According to r²SCAN, SrCd₂In [Amm2] has an atomic volume of 27.1 Å3/atom.
At the r²SCAN level, Ag2CdSiS4 [Pmn21] shows an atomic volume of 22.2 Å3/atom.
At the r²SCAN level, ScNi₄Sn [F4̄3m] shows an atomic volume of 13.3 Å3/atom. As measured, it has a volume of 13.67 Å³/atom (diffraction).
At the r²SCAN level, penroseite (NiSe₂) shows an atomic volume of 18.3 Å3/atom. In the lab, it shows a volume of 17.67 Å³/atom (diffraction).
At the r²SCAN level, α-PbO2-type GeO₂ shows an atomic volume of 9.2 Å3/atom. Measurements on GeO2 (P42/mnm) find a volume of 9.23 Å³/atom (diffraction).
At the r2SCAN+rVV10 level, TiMo [Pm3̄m] shows an atomic volume of 15.6 Å3/atom.
At the HSE level, InGa₂N₃ [Cmc2₁] shows an atomic volume of 12.6 Å3/atom.
At the r²SCAN level, NbO₂F [Cc] shows an atomic volume of 14.8 Å3/atom.